Simulation summary

Formula; Symmetry; Method; Remark; Result; experiment
ordered MgW0.5Mo0.5N2; P-6m2, #187; SevenNet-0 (machine-learned potential); -; mean atomic volume 9.9 Å^3/atom; -
BaPbO2; P4/mmm; r²SCAN; -; elastic Debye temperature θD 275.0 K; -
Au5Hf; Cmmm, #65; GGA-PBEsol; without LO-TO splitting; highest optical phonon frequency at Γ 141 1/cm; -
NiPb2F6; P-3m1, #164; WC; doubtful; direction-averaged hole mass mh (harmonic mean) 7.697 m0; -
Pd5VTe; P4/mmm, #123; GGA-PBEsol; -; mean atomic volume 16.4 Å^3/atom; -
InCu2SeS2; Cc, #9; PET-OMAD-S (machine-learned potential); -; incompressibility 74 GPa; -
SrLa3Mg4; P4/mmm; LDA; -; near-Fermi-level density of states (DOS, window half-width ≈ 0.4 eV) 1.093 states/eV per atom; -
Si2C3; Imma; rVV10; -; mean atomic volume 11.5 Å^3/atom; -
MgO; R3m, #160; r²SCAN; -; mean atomic volume 11.8 Å^3/atom; MgO (Fm-3m): volume = 9.44 Å³/atom (diffraction)
LuNa3Cl6; R3, #146; r²SCAN0; -; calculated Eg (direct) 7.954 eV; -
Sb3Se4; R-3m, #166; vdW-DF; -; calculated energy gap 0.00 eV; -
A15 PtV3; -; GGA-PBEsol; -; "polycrystalline Poisson's ratio ν (Hill average) 0.306; polycrystalline longitudinal elastic wave velocity vl 5.967 km/s; speed of sound (shear waves, polycrystal) 3.154 km/s; elastic Debye temperature θD 441.6 K"; -